Calculated properties

| crystal | space group | case | lab value | functional | remark | average volume per atom [Å³ per atom] |
|---|---|---|---|---|---|---|
| Ca3SiO | Imma | +1% uniaxial strain along [100] | unstrained Ca3SiO (Pnma): volume = 20.98 Å³/atom (diffraction) | HSE06 | - | 21.1 |
| Cs2GeCl5Br | I4mm | - | - | HSE06 | - | 32.9 |
| fcc Au | - | -0.75% equibiaxial strain in (111) | unstrained Au (Fm-3m): volume = 16.88 Å³/atom (293 K, diffraction) | PET-OMAD-S (machine-learned potential) | - | 16.9 |
| Bi2O10Te3 | C2/c | -0.75% equibiaxial strain in (001) | - | PBEsol | - | 15.7 |
| Cl10H6Pb4Si4 | P-1 | under an applied pressure of 4.5 GPa | - | LDA | - | 18.3 |
| Hf2Pt6Sc3Ta | Cmmm | - | - | SevenNet-l3i5 (machine-learned potential) | - | 18.4 |
| ScY5Zn6 | Immm | - | - | r2SCAN | - | 21.9 |
| GeMnO2 | Cmc21 | -2% equibiaxial strain in (010) | - | rev-vdW-DF2 | - | 13.1 |
| Ni4S4V | I-42m | - | - | r2SCAN+rVV10 | - | 14.9 |
| GeOSe | P31 | - | - | PBEsol | - | 20.7 |
| GeSi | R3m | - | - | r2SCAN | - | 21.3 |
| Pd2AuTe6 | P-31m | P-31m order with 67% unlike pairs | - | PBEsol | - | 24.4 |
| K4AuH3 | Fmmm | - | - | SevenNet-0 (machine-learned potential) | - | 27.1 |
| AlCFeSc2 | P4/mmm | under an applied pressure of 3 GPa | - | LDA | - | 14.0 |
| Ag2CaCl4 | C2/m | - | - | GFN1-xTB (tight binding) | doubtful: it relaxed to a cell whose proportions differ from the given one's by over 8% | 23.4 |
| Ir5P5Ta4 | I-4 | under an applied pressure of 4 GPa | - | HSE06 | - | 17.3 |